r2SCAN gives Lu2In in P63/mmc a density of states N(E) averaged over approximately EF ± 0.2 eV of 1.022 states/eV per atom.
WC predicts that CaCd2Al2Se6 in P1 has a CBM effective mass of 0.22 m_e.
r2SCAN+rVV10 predicts that triclinic TiTeSe2S2 in P-1, No. 2 (remark: doubtful: the gap is so narrow that the bands may be crossed or inverted) has a calculated Eg (direct) of 0.120 eV.
PBEsol predicts that rhombohedral MgCd3S2Se2 in R3m, No. 160 (at a pressure of 3 GPa) has a calculated band gap Eg of 0.89 eV.
r2SCAN+D3(BJ) gives trigonal Ti3SO5 in P31m, No. 157 a ΔEf of -2.89 eV/atom.
PET-MAD-S 1.6 (machine-learned potential) predicts that LiAlSiO4 in I-4 has a volume per atom of 11.5 A^3/atom. Measurements on LiAlSiO4 (Pna21) find a volume of 11.54 Å³/atom (diffraction).
r2SCAN predicts that monoclinic BaCF in C2/m, No. 12 (ε_biax = +1.2% in the (001) plane) has a maximum first-shell bond length around barium of 2.998 angstrom and an out-of-plane strain ε⊥ for the (001) orientation of -1.080 %.
PET-MAD-S 1.6 (machine-learned potential) gives trigonal In2NAs in P3m1, No. 156 (ε_biax = +3% in the (10-10) plane) a total energy per atom referenced to zero strain of 16.42 meV atom⁻¹ and a mean in-plane stress σ∥ (positive = tensile) of 4.012 GPa.
PBEsol gives Cd2GeSiAs4 in I-42m a density of states N(E) averaged over approximately EF ± 0.2 eV of 0.181 states/eV per atom.
PBEsol predicts that orthorhombic Lu2Ni2Ga in Immm, No. 71 has a volume per atom of 16.9 A^3/atom.
HSE06 predicts that tetragonal AgCu2Ga in P4/mmm, No. 123 (with the lattice vectors of RhCu2Ga) has a calculated band gap Eg of 0.00 eV.
LDA predicts that B27 TiSi (ε_biax = +1% in the (001) plane) has a density of states N(E) averaged over approximately EF ± 0.2 eV of 0.316 states/eV per atom, a total energy per atom referenced to zero strain of 2.978 meV atom⁻¹ and a mean in-plane stress σ∥ (positive = tensile) of 3.360 GPa.
optB88-vdW predicts that orthorhombic SrYLiSe3 in Cmcm, No. 63 has a calculated band gap Eg of 1.57 eV.
LDA predicts that zinc-blende ZnS in F-43m (+0.5% biaxial strain in the (111) plane) has a total energy per atom referenced to zero strain of 0.495 meV atom⁻¹ and a mean in-plane stress σ∥ (positive = tensile) of 0.807 GPa.
SG4 predicts that BeZn3S2Se2 in R3m has a calculated band gap Eg of 1.73 eV.
PBEsol+D3(BJ) predicts that rhombohedral KInCl2 in R-3m, No. 166 (remark: doubtful: it relaxed to a cell whose proportions differ from the given one's by over 8%) has a volume per atom of 34.6 A^3/atom.
r2SCAN predicts that tetragonal Ga4AlP5 in I-4m2, No. 119 (remark: doubtful) has a CBM effective mass of 0.34 m_e.
SOGGA11 predicts that Ba2SrS3 in Immm has a ΔEf of -1.91 eV/atom.
r2SCAN gives cubic TaNbVW in F-43m, No. 216 a volume per atom of 16.2 A^3/atom.
r2SCAN+rVV10 predicts that trigonal FeTaCSe2 in P3m1, No. 156 has a density of states N(E) averaged over approximately EF ± 0.2 eV of 0.377 states/eV per atom.
LDA predicts that MgO in Fm-3m (+1.2% biaxial strain in the (110) plane) has a calculated band gap Eg of 4.79 eV. As measured, unstrained MgO (Fm-3m) has a band gap of 7.8 eV (direct).
HSE06 gives triclinic Al3InP2AsSb in P1, No. 1 an ω_max(Γ) of the simulation cell of 428.3 cm-1 and a mixing enthalpy with respect to I-4 In4P2AsSb and I-4 Al4P2AsSb of 3.807 meV atom⁻¹.
PBEsol predicts that trigonal Zn2CuAl3 in P-3m1, No. 164 has a density of states N(E) averaged over approximately EF ± 0.2 eV of 0.380 states/eV per atom.
r2SCAN gives orthorhombic InAlAsBi in Pmmn, No. 59 (with the lattice vectors of InAlAsSb) a density of states N(E) averaged over approximately EF ± 0.2 eV of 0.322 states/eV per atom.